When HfGeO4 (I41/a) is measured, the bulk modulus is 242 GPa (high-pressure angle-dispersive powder X-ray diffraction). Calculations on HfGeO4 in #88 with PBE+D3 yield a bulk modulus of 219 GPa.
As measured, ZrB12 (Fm-3m) has a bulk modulus of 234 GPa (from elastic constants measured at low temperature). Calculations on ZrB12 in #225 with MS2 yield a bulk modulus of 246 GPa.
With HSE06+D3, we obtain for γ-Ni31Si12 a bulk modulus of 244 GPa.
Calculations on half-Heusler HfCoSb in #216 with PBE+U yield a bulk modulus of 142 GPa.
Calculations on brownmillerite Sr2Co2O5 in #46 with r2SCANh yield a bulk modulus of 113 GPa.
Experiment gives PbSe (Fm-3m) a bulk modulus of 47.7 GPa (cubic, from elastic constants). Calculations on rock-salt PbSe in #225 with PBEsol, Reuss's bound at 300 K, on the crystal relaxed again in that yield a bulk modulus of 50 GPa.
Measurements on NaNO2 (Imm2) find a bulk modulus of 21.9 GPa (single crystal, X-ray diffraction in a diamond anvil cell). With revPBE+D3, Reuss's bound, as under hydrostatic pressure, we obtain for ferroelectric NaNO2 a bulk modulus of 24 GPa.
With optB88-vdW, we obtain for NbFeSb in F-43m a bulk modulus of 166 GPa.
Calculations on PbFeO(BO3) in #62 with r2SCAN, Reuss's bound, as under hydrostatic pressure yield a bulk modulus of 54 GPa.
When V (Im-3m) is measured, the bulk modulus is 161.9 GPa (298 K). Calculations on V in Im-3m with r2SCAN+D4 yield a bulk modulus of 197 GPa.
Calculations on PdCrO2 in #166 with B3LYP, Reuss's bound, as under hydrostatic pressure yield a bulk modulus of 168 GPa.
When Bi12GeO20 (I23) is measured, the bulk modulus is 63.3 GPa. Calculations on Bi12GeO20 in #197 with SCAN yield a bulk modulus of 63 GPa.
As measured, GaAs (F-43m) has a bulk modulus of 75.3 GPa (293 K). Calculations on GaAs with PBE0 yield a bulk modulus of 74 GPa.
In experiments on LiCl (Fm-3m), the bulk modulus is 31.9 GPa (isothermal, static compression). With PET-OMat, Reuss's bound at 300 K, on a structure that the potential relaxed and DFT didn't, we obtain for rock-salt LiCl in #225 a bulk modulus of 26 GPa.
With rVV10, we obtain for LiCrGe2O6 in P21/c a bulk modulus of 104 GPa.
Experimentally, WC (P-6m2) has a bulk modulus of 439 GPa (hexagonal). Calculations on hexagonal WC in #187 with r2SCAN0 yield a bulk modulus of 439 GPa.